crystal & space group & system & method & remark & result & experimental value \\
\hline
HfZrGe$_{2}$O$_{8}$ & C2/m & - & MACE-MPA-0 (machine-learned potential) & - & mean atomic volume 11 Å3/atom & - \\
C$_{6}$N$_{4}$ & Pm$\bar{3}$m & - & r²SCAN+D3(BJ) & - & calculated minimum direct band gap 3.576 eV & - \\
Sr$_{4}$Ni$_{3}$PdIn$_{4}$ & Pm & - & optPBE-vdW & doubtful: it includes the strain energy of another functional's geometry & E$_{form}$ -0.4 eV per atom & - \\
Y2Mn3CoSi4 & P-4m2 & - & DFT (PBEsol) & - & volumetric mass density 5.719 g/cm^3; nearest-neighbor distance averaged over all atoms 2.446 angstrom; lattice constant a 3.860 angstrom; lattice parameter c 10.01 angstrom; Co-site bond length averaged over the 4 nearest neighbours 2.282 angstrom & - \\
In$_{3}$AlP$_{2}$Sb$_{2}$ & P3m1 & +1% biaxial strain parallel to (10$\bar{1}$0) & r2SCAN meta-GGA & - & reflectance (589 nm) 36.17 %; real refractive index (589 nm) 3.953; real refractive index (193 nm) 1.111; extinction coefficient at 193 nm 2.341 & - \\
TiGaH$_{6}$ & R$\bar{3}$m & - & DFT-LDA & - & Debye temperature (elastic) 722.9 K & - \\
FeGaI$_{6}$ & Cm & - & HSE06+D3 & - & mean atomic volume 47 Å3/atom & - \\
InAl$_{6}$P$_{7}$ & R3m & - & HSE06 hybrid DFT & - & calculated minimum direct band gap 2.886 eV & - \\
Ga2Al2PSb3 & C2 & - & DFT (PBEsol) & - & mean atomic volume 26 Å3/atom & - \\
Cr8N & P42/mnm & on the lattice of V8N & PET-OMat-S (machine-learned potential) & - & C$_{44}$ 90.30 GPa; Voigt-Reuss-Hill Poisson ratio ν$_{VRH}$ 0.280; longitudinal wave velocity of the polycrystalline aggregate 6.868 km s⁻¹; transverse elastic wave velocity in the polycrystal 3.796 km s⁻¹; Debye temperature (elastic) 541.3 K & - \\
Ge$_{8}$Si$_{7}$C & R3m & - & PET-OMat-S (machine-learned potential) & - & mean atomic volume 21 Å3/atom & - \\
Ag$_{2}$SiO$_{3}$ & P2$_{1}$2$_{1}$2$_{1}$ & ε_[010] = +0.8%, uniaxial & DFT (PBEsol) & - & mean atomic volume 13 Å3/atom & unstrained Ag2SiO3 (P212121): volume 13.35 Å³/atom (diffraction) \\